HSE06@PBE run on orthorhombic Ga2AlN3 (Imm2, orthorhombic) finished: calculated minimum direct band gap = 3.543 eV [measured: Ga2AlN3 (alloy, P63mc): band gap = 4.09 eV (film, photoluminescence peak)]
LAK run on cubic SnF2 (stannous fluoride) (Fm-3m, cubic) finished: calculated minimum direct band gap = 3.835 eV
PBE+D3(BJ) run on rhombohedral Cs2O (cesium oxide) (R-3m, rhombohedral), (11-20) surface, 10.7 Å film finished: calculated minimum direct band gap = 0.577 eV [measured: bulk Cs2O (R-3m): smallest direct gap = 2.2 eV (powder, 4.2 K, optical absorption)]
hybrid DFT (HSE06) run on PbS, (110) film, about 8 Å thick, with Zn for the outermost Pb finished: calculated minimum direct band gap = 1.618 eV
HSE06@PBE run on rhombohedral Li6TeO6 (lithium orthotellurate) (R-3, rhombohedral), (10-11) surface, 15.0 Å film finished: calculated minimum direct band gap = 4.360 eV
PBE0@PBE run on vacancy-ordered double perovskite rubidium hexachlorostannate, (111) surface, 5.8 Å film finished: calculated minimum direct band gap = 5.063 eV [measured: bulk Rb2SnCl6 (Fm-3m): optical gap = 4.42 eV (powder, diffuse reflectance)]
DFT-PBE run on α-SnS (Pnma), (010) surface, 8.1 Å film finished: calculated minimum direct band gap = 1.170 eV [measured: bulk SnS (orthorhombic, Pnma): smallest direct gap = 1.3 eV (approximate)]
hybrid DFT (HSE06) run on trigonal Sr2H3I (P-3m1, trigonal), (11-20) surface, 10.6 Å film finished: calculated minimum direct band gap = 3.098 eV
DFT (r2SCAN) run on trigonal B2PSb (P3m1, trigonal), (11-20) surface, 8.7 Å film finished: calculated minimum direct band gap = 0.862 eV
HSE06@PBE run on SnGeS2 (Cm), (010) surface, 7.8 Å film finished: calculated minimum direct band gap = 1.426 eV
DFT (r2SCAN) run on orthorhombic lead(II) oxide, two-dimensional crystal, 1 layer finished: calculated minimum direct band gap = 3.227 eV [measured: bulk PbO (P4/nmm): smallest direct gap = 2.84 eV (300 K, optical absorption)]
HSE06@PBE run on 2H-SiC (P63mc), (10-10) surface, 5.4 Å film, hydrogen-capped finished: calculated minimum direct band gap = 4.612 eV [measured: bulk SiC (3C, F-43m): smallest direct gap = 5.8 eV (X5v-X1c critical point transition, assigned with band calculation, reflectivity)]
SCAN run on rock-salt lithium bromide (Fm-3m, cubic), (001) surface, 16.2 Å film finished: calculated minimum direct band gap = 5.849 eV [measured: bulk LiBr (Fm-3m): band gap = 7.9 eV]
PW91 run on BC8 germanium, (110) surface, 7.4 Å film, hydrogen-capped finished: calculated minimum direct band gap = 0.425 eV
DFT-PBE run on Si (silicon), (001) surface, 9.6 Å film, hydrogen-capped finished: calculated minimum direct band gap = 1.324 eV [measured: bulk Si (diamond, Fd-3m): smallest direct gap = 3.4 eV (approximate)]
HSE06@PBE run on BiSbSe2Te (R3m) finished: calculated minimum direct band gap = 0.616 eV [measured: BiSbSe2Te (tetradymite solid solution, R-3m): band gap = 0.3 eV (77 K, scanning tunneling spectroscopy)]
PBEsol+D3(BJ) run on trigonal CaMg2Bi2 (P-3m1, trigonal), (0001) surface, 22.8 Å film finished: calculated minimum direct band gap = 0.659 eV
hybrid DFT (HSE06) run on rhombohedral ordered CaSe0.5Te0.5 (R-3m, rhombohedral), (11-20) surface, 6.5 Å film finished: calculated minimum direct band gap = 1.794 eV
revPBE+D3(BJ) run on trigonal CaZn2As2 (P-3m1, trigonal), (11-20) surface, 8.4 Å film finished: calculated minimum direct band gap = 1.202 eV
HSE06@PBE run on trigonal Cs2ZrF6 (cesium hexafluorozirconate) (P-3m1, trigonal), (10-10) surface, 10.7 Å film finished: calculated minimum direct band gap = 8.494 eV
hybrid DFT (HSE06) run on 9R-zinc sulfide (R3m, rhombohedral), (11-20) surface, 5.7 Å film finished: calculated minimum direct band gap = 3.945 eV [measured: bulk ZnS (sphalerite, F-43m): band gap = 3.6 eV]
HSE06@PBE run on rhombohedral PbCdSeTe (R3m, rhombohedral), (11-20) surface, 8.7 Å film finished: calculated minimum direct band gap = 2.387 eV
HSE06@PBE run on orthorhombic GaAl2P3 (Imm2, orthorhombic), (100) surface, 7.7 Å film finished: calculated minimum direct band gap = 2.378 eV
HSE06@PBE run on trigonal GeSi2 (P3m1, trigonal), (11-20) surface, 7.8 Å film, hydrogen-capped finished: calculated minimum direct band gap = 1.852 eV
DFT-PBEsol run on rhombohedral Na3YCl6 (sodium yttrium chloride) (R-3, rhombohedral), (11-20) surface, 14.1 Å film finished: calculated minimum direct band gap = 4.556 eV
HSE06@PBE run on PbSb2O6-type SrSb2O6 (P-31m), (10-11) surface, 3.5 Å film finished: calculated minimum direct band gap = 3.738 eV
HSE06@PBE run on monoclinic ordered SnSe1.25S0.75 (Cm, monoclinic), two-dimensional crystal, 3 layers finished: calculated minimum direct band gap = 1.512 eV
SCAN run on monoclinic ordered SnS1.5Se0.5 (Pm, monoclinic), two-dimensional crystal, 1 layer finished: calculated minimum direct band gap = 1.403 eV
SCAN run on orthorhombic magnesium silicon nitride (Pna2_1, orthorhombic) finished: calculated minimum direct band gap = 4.972 eV [measured: MgSiN2 (Pna21): smallest direct gap = 6.35 eV (film, optical transmittance)]
hybrid DFT (HSE06) run on zinc-blende aluminum phosphide (F-43m, cubic) finished: calculated minimum direct band gap = 4.209 eV [measured: smallest direct gap = 3.62 eV (zincblende, 298 K)]
HSE03 run on monoclinic ordered GaSe0.25S0.75 (Cm, monoclinic), two-dimensional crystal, 1 layer finished: calculated minimum direct band gap = 3.200 eV
HSE06@PBE run on layered hexagonal aluminum nitride (P6_3/mmc, hexagonal), (0001) surface, 14.6 Å film finished: calculated minimum direct band gap = 4.372 eV [measured: AlN (F-43m): smallest direct gap = 5.93 eV (film, spectroscopic ellipsometry)]